Simulation summary

[DD-r²SCANH with spin-orbit coupling] tetragonal SiAs4S8 [I-4]: calculated E_g = 3.5 eV
[hybrid DFT (HSE06)] tetragonal thallium mercury sulfide Tl2HgS4 [P-42m]: calculated E_g = 1.2 eV
[G0W0 with spin-orbit coupling] triclinic BiNa3Sb2Se6 [P-1]: calculated E_g = 1.5 eV
[hybrid DFT (HSE06)] monoclinic bismuth gold telluride BiAuTe [C2/c]: calculated E_g = 0.2 eV
[r²SCAN0] monoclinic scandium oxide Sc2O3 [C2/m]: calculated E_g = 6.7 eV [experiment: Sc2O3 (Ia-3): band gap 6.3 eV]
[hybrid DFT (HSE06)] orthorhombic rubidium potassium telluride Rb3KTe4 [Pbam]: calculated E_g = 0.9 eV
[hybrid DFT (HSE06)] monoclinic Pd4Na8TeS7 [Cm]: calculated E_g = 0.9 eV
[hybrid DFT (HSE06)] orthorhombic CsLi11B2P6O16 [Imm2]: calculated E_g = 0.6 eV
[hybrid DFT (HSE06)] monoclinic NaNO [C2/m]: calculated E_g = 3.8 eV
[hybrid DFT (HSE06)] cubic thallium tin iodide Tl2SnI6 [Fm-3m]: calculated E_g = 0.6 eV
[DFT (r2SCAN)] rhombohedral GaO2H [R3m]: calculated E_g = 4.5 eV [experiment: GaO2H (Pnma): band gap 5.27 eV (film)]
[HSEsol] monoclinic potassium scandium tin sulfide KScSnS4 [C2/m]: calculated E_g = 2.2 eV
[DFT (r2SCAN)] SiP [Cm]: calculated E_g = 0.9 eV [experiment: SiP (Cmc21): band gap 1.71 eV]
[hybrid DFT (HSE06)] trigonal ZnCdMgAsP [P3m1]: calculated E_g = 1.0 eV
[r²SCANh] monoclinic SnCaLi2GeTe4 [Cm]: calculated E_g = 1.4 eV
[G0W0 with spin-orbit coupling] orthorhombic Ga4ZnON4 [Cmc21]: calculated E_g = 3.1 eV